Calculated properties

Compound	Space group	Case	Functional	Result	expt.
TlO4Cl	F-43m, No. 216	-	PBE	a-axis lattice constant 7.784 Å; density ρ 4.279 g/cm3; mean nearest-neighbor separation 1.768 Å; shortest O–neighbor distance in the first coordination shell 1.468 Å; maximum first-shell bond length around oxygen 1.468 Å	a = 7.72 Å (cubic, high-temperature phase, above 266 C); TlO4Cl (Pnma): density = 4.8 g/cm³ (298 K)
CdB2CGe	Ima2, No. 46	under 9 GPa	PBEsol	a-axis lattice constant 7.084 Å; lattice parameter b 6.445 Å; cell length c 5.349 Å; density ρ 5.948 g/cm3; mean nearest-neighbor separation 1.799 Å; mean Cd-site bond distance (CN = 14) 2.790 Å	-
GaB3N2P2	Pmm2	-	rVV10	a-axis lattice constant 3.075 Å; lattice parameter b 6.805 Å; cell length c 5.374 Å; density ρ 2.837 g/cm3; mean nearest-neighbor separation 1.621 Å	-
In2AlPSb2	Cm	-	PBEsol	a-axis lattice constant 14.40 Å; lattice parameter b 4.374 Å; cell length c 6.174 Å; density ρ 5.002 g/cm3; mean nearest-neighbor separation 2.535 Å; β angle of the conventional unit cell 115.0 degrees	-
Ta2PdS6	-	sheet	PBEsol	a-axis lattice constant 3.234 Å; lattice parameter b 18.01 Å; mean nearest-neighbor separation 2.391 Å; thickness t measured between outermost atomic centres 3.650 Å	-
tetragonal SrSnO3	I4/mcm	-	PBEsol	a-axis lattice constant 5.661 Å; cell length c 8.242 Å; density ρ 6.396 g/cm3; mean nearest-neighbor separation 2.159 Å	SrSnO3 (orthorhombic, Pnma): density = 6.56 g/cm³ (powder, X-ray density)
ScInN2	R-3m, No. 166	-	PBE	a-axis lattice constant 3.283 Å; cell length c 15.75 Å; density ρ 6.366 g/cm3; mean nearest-neighbor separation 2.286 Å; shortest Sc–neighbor distance in the first coordination shell 2.265 Å; maximum first-shell bond length around scandium 2.265 Å	-
Ba2ZrTiO6	P4/mmm, No. 123	initial space group P4/mmm	PBEsol	a-axis lattice constant 4.106 Å; cell length c 8.141 Å; density ρ 6.169 g/cm3; mean nearest-neighbor separation 2.175 Å; minimum Ti–neighbor distance d_min 1.940 Å	-
C54 TiSi2	Fddd	-0.5% uniaxial strain along [001]	PBE	a-axis lattice constant 4.812 Å; lattice parameter b 8.269 Å; cell length c 8.514 Å; density ρ 4.079 g/cm3; mean nearest-neighbor separation 2.533 Å; shortest Ti–neighbor distance in the first coordination shell 2.548 Å	TiSi2 (Fddd): a = 4.8, b = 8.27, c = 8.55 Å (quoted from Rosenkranz and Frommeyer, on the paper's own axes); unstrained TiSi2 (orthorhombic, Fddd): density = 4 g/cm³
Y2Mn6Fe11	R-3m	-	PBE	a-axis lattice constant 8.217 Å; cell length c 12.49 Å	-
GaAl2Sb3	P3m1	at 4 GPa	PBEsol	a-axis lattice constant 4.257 Å; cell length c 10.42 Å; density ρ 4.964 g/cm3; mean nearest-neighbor separation 2.602 Å; shortest Al–neighbor distance in the first coordination shell 2.608 Å; maximum first-shell bond length around aluminum 2.616 Å	-
HfTi3O8	Cm	-0.75% biaxial strain in the (001) plane	PBE	a-axis lattice constant 12.55 Å; lattice parameter b 3.830 Å; cell length c 8.867 Å; density ρ 4.869 g/cm3; mean nearest-neighbor separation 1.860 Å; shortest Ti–neighbor distance in the first coordination shell 1.747 Å	-